NbZrCN in Pmmm, No. 47, 3/3 superlattice by GGA-PBE -> volume 11.8 Å³/atom
Mo4S2Se5Te in P3m1, No. 156 by PBE+D3(BJ) -> lattice constant a 3.267 Å, lattice constant c 25.32 Å, density 6.884 g/cm³, mean distance to the nearest neighbour 2.503 Å, mean distance from Mo to its 6 nearest neighbours 2.519 Å
HfTiO4 in I-4m2, 1 + 1 superlattice by SevenNet-l3i5 (machine-learned potential) -> volume 13.0 Å³/atom
Fe2SeTe in P-6m2, No. 187 by GGA-PBEsol -> net moment 1.12 μB/atom
germanium diselenide, ultrathin sheet, bilayer, 0° twist, Se over deeper-lying Se by r2SCAN+D3(BJ) -> electron affinity 5.80 eV
Ta2PSbS2 in Cm, No. 8 by MS2 (remark: doubtful: the average over energy may be far from the value at the Fermi level itself, and can even change the other way) -> density of states within about 0.4 eV of the Fermi level 0.349 states/eV per atom
AlTi3C in Pm-3m, No. 221 by PET-OMAD-S (machine-learned potential) -> volume 14.2 Å³/atom
TiSiGe2 in P-4m2, No. 115, 2/2 superlattice by r²SCAN -> density of states within about 0.4 eV of the Fermi level 0.293 states/eV per atom
tungsten disulfide in P63/mmc, No. 194 by GLLB-SC -> hole mass (harmonic mean over directions) 0.660 m_e; vs expt.: WS2 (single-layer 2H, P63/mmc): hole mass 0.45 m_e (monolayer, doped, 85 K, ARPES)
RuMo2TiCN in Pmm2, No. 25, 2/2 superlattice by r²SCAN -> density of states within about 0.4 eV of the Fermi level 0.526 states/eV per atom
NiCoMn2Si2 in P-6m2, No. 187, 1/1 superlattice by r²SCAN -> net moment 1.03 μB/atom
Mg2CdAsP in Pmm2, 1 + 1 superlattice by GGA-PBE -> density of states within about 0.4 eV of the Fermi level 0.130 states/eV per atom